As3GeInZn [Cm, monoclinic] by Meep, on r2SCAN => ER of the wire-grid polarizer (WGP) at 365 nm 34.9 dB, wire-grid transmittance T at λ = 365 nm 61 %
Ag3As2CsK2 [R-3m, rhombohedral] by r2SCAN+rVV10 => κL along a at 300 K (BTE, r2SCAN) 1.15 W/(m·K), lattice thermal conductivity along the b axis at 300 K (BTE, r2SCAN) 1.15 W/(m·K), κL along c at 300 K (r2SCAN-BTE) 1.13 W/(m·K), mean free path above which phonons carry half of the heat at 300 K (Boltzmann transport, r²SCAN) 18.1 nm, isotopically pure average lattice thermal conductivity at 300 K (r2SCAN, BTE) 1.14 W/(m·K), four-phonon scattering fraction for heat-carrying modes at 300 K from the Boltzmann transport equation with r2SCAN 14.1 %
BaNi2Si2 [I4/mmm, tetragonal] by r2SCAN => ρ 5.31 g/cm3, energy above the convex hull of competing phases 77 meV atom⁻¹, cohesive energy per atom 4.65 eV per atom, N(EF) 0.47 per eV per atom
ordered Mg0.5Hg0.5S [P-4m2, tetragonal], temperature: 300 by HSE06 => κL along c at 300 K (HSE06, phonon BTE) 2.25 W/(m·K)
Ni3Bi2Se2 [C2/m] by r2SCAN+rVV10 => formation energy from the elements -0.24 eV per atom
GeMgO6Te [P4_2nm, tetragonal], temperature: 300 by Boltzmann equation in the hybrid HSE06 => orientationally averaged κph at T = 300 K from the BTE with HSE06 force constants 23.32 W/(m·K), phonon thermal conductivity κph in the direction where it is lowest, from the Boltzmann equation with HSE06 at 300 K 21.82 W/(m·K), κL,max/κL,min at 300 K (HSE06, BTE) 1.21, average fractional linewidth Γ/ω at T = 300 K from the HSE06 phonon BTE 0.83 %, wave-like tunneling fraction of κL at 300 K from the Boltzmann transport equation with HSE06 1.49 %
NaSn4Te5 [Immm], (011) surface by r2SCAN+rVV10 => electron work function 4.00 eV
La4N2O [R-3m, rhombohedral] by PBEsol => mean atomic volume 20.5 Å³/atom
BaMgO2 [P3_121, trigonal] by HSE06 => calculated smallest direct band-gap energy Eg,dir 4.82 eV
WCrB2 [Amm2] by r2SCAN => ρ 11.21 g/cm3, energy above the convex hull of competing phases 2 meV atom⁻¹, cohesive energy per atom 6.36 eV per atom, N(EF) 0.52 per eV per atom
YThCo4B4 [P4/mmm] by r2SCAN+DMFT at 600 K with a fixed double counting => relative change in ρ at one-tenth of the assumed scattering rate 89 %
CIn2Te [I-42d, tetragonal] by Boltzmann equation in r2SCAN => r2SCAN BTE coherent share of κ_lat at 300 K 1.29 %, max-to-min anisotropy ratio of the phonon thermal conductivity at 300 K from r²SCAN BTE calculations 1.04, lowest directional κL at 300 K (r2SCAN, phonon BTE) 7.24 W/(m·K), mode-averaged phonon linewidth normalized by frequency at 300 K with the r2SCAN meta-GGA 0.6 %, orientationally averaged κ_lat at 300 K from r2SCAN 7.44 W/(m·K)
Cu4Gd3O2P4 [I4/mmm, tetragonal] by r2SCAN+U => ρ 7.27 g/cm3, energy above the convex hull of competing phases -14 meV atom⁻¹, N(EF) 0.20 per eV per atom
FeNi2O6Pd [R3, rhombohedral] by r2SCAN+U, harmonic => lowest optical phonon frequency at Γ from r2SCAN+U (negative if imaginary) 185 cm-1, r2SCAN+U maximum zone-center phonon frequency without the nonanalytic correction 589 cm-1, r2SCAN+U frequency of the lowest cell-doubling zone-boundary phonon (imaginary modes listed as negative) 112 cm-1, r2SCAN+U most negative phonon frequency (0 if no imaginary modes) 0 cm-1, phonon ω_max (r2SCAN+U) 604 cm-1, average phonon frequency (r2SCAN+U) 361 cm-1
BRe2W [Cmcm, orthorhombic] by r2SCAN => shear modulus G 193 GPa, Young's modulus of elasticity 495 GPa
double perovskite Ca2FeMoO6(11-3) by r2SCAN (remark: perhaps lowered by a distortion) => surface energy per unit area 1.08 J/m^2
BeSiP2 [I-42d] by r2SCAN => bulk modulus K 100 GPa
Ni5Ru2 [C2/c], (100) surface by r2SCAN => surface energy per unit area 2.53 J/m^2
MnOs [Pmma, orthorhombic] by r2SCAN => bulk modulus K 208 GPa
MgBe2Te3 [Cmc21] by HSE06 => calculated smallest direct band-gap energy Eg,dir 3.36 eV
As2OSr4 [I4/mmm, tetragonal] by PBEsol => shear modulus G 35 GPa, Young's modulus of elasticity 85 GPa
ScNi [Pm-3m], (110) surface, no spin by r2SCAN => surface energy per unit area 1.45 J/m^2
scheelite-type GeO4Zr by r2SCAN+rVV10 => bulk modulus K 234 GPa; vs measured: bulk modulus 238 GPa
NiO10Te2V2 [P-1, triclinic] by r2SCAN+U => mean atomic volume 11.9 Å³/atom; vs measured: volume 11.92 Å³/atom (293 K, diffraction)
O12Sc4Ti3 [P-1, triclinic] by HSE06 => largest eigenvalue of the κl tensor at 300 K (HSE06 + BTE) 3.66 W/(m·K)
antifluorite CMg2 by HSE06 => calculated smallest direct band-gap energy Eg,dir 2.31 eV
Ag6Si2O7 [P2/c], (010) surface by r2SCAN => valence band maximum below the vacuum level 6.03 eV
FeMn2Si [F-43m, cubic], wavelength: 633, thickness: 10 by r2SCAN, from the optical spectrum => Drude plasma energy ħω_p 1.69 eV
Ag2HgGeSe4 [I-4] by r2SCANh => mean atomic volume 26.5 Å³/atom
SbSe2 [Cmc2_1, orthorhombic] by AMSET without the carriers' screening of phonons (r2SCAN's bands fitted to HSE06's, with spin-orbit coupling) => Fröhlich scattering fraction for electrons in the impurity-free crystal at 600 K 94 %, AMSET peak σS² along the most favourable axis divided by σS² along the least favourable axis at equal n-type doping and 600 K 11.6, peak n-type thermoelectric power factor S²σ at 600 K along the most favorable axis, from AMSET 57.3 μW/(cm K²), n-type electrical conductivity from AMSET at a carrier density of 10¹⁹ cm⁻³ and T = 600 K 60 S/cm, AMSET carrier mobility at an n-type doping level of 10¹⁹ cm⁻³ and T = 600 K 38 cm² V⁻¹ s⁻¹
GeIn5Sb3Te [P1, triclinic] by Boltzmann equation in r2SCAN+rVV10 => coherence fraction κC/(κP + κC) at 300 K in vdW-corrected r2SCAN 1.64 %, max-to-min anisotropy ratio of the phonon thermal conductivity at 300 K from r²SCAN BTE calculations 1.07, lowest directional κL at 300 K (r2SCAN, phonon BTE) 5.60 W/(m·K), mean relative phonon linewidth at 300 K (dispersion-corrected r2SCAN) 1.4 %, directionally averaged lattice thermal conductivity κL at 300 K from the r2SCAN phonon BTE 5.79 W/(m·K)
O8Sb3Ta [Pc, monoclinic] by r2SCAN+rVV10 => ρ 7.10 g/cm3, energy above the convex hull of competing phases 0 meV atom⁻¹, cohesive energy per atom 5.27 eV per atom